According to r²SCAN, rock-salt RbH has a formation energy of -0.26 eV per atom. In the lab, it shows a formation enthalpy of -52.3 kJ/mol (powder, tabulated standard enthalpy of formation). According to GGA-PBE, CuTi (Cmcm) (remark: doubtful: it includes the strain energy of another functional's geometry) has a formation energy of -0.02 eV per atom. Measurements on CuTi (P4/nmm) find a formation enthalpy of -22.25 kJ/mol (calorimetry).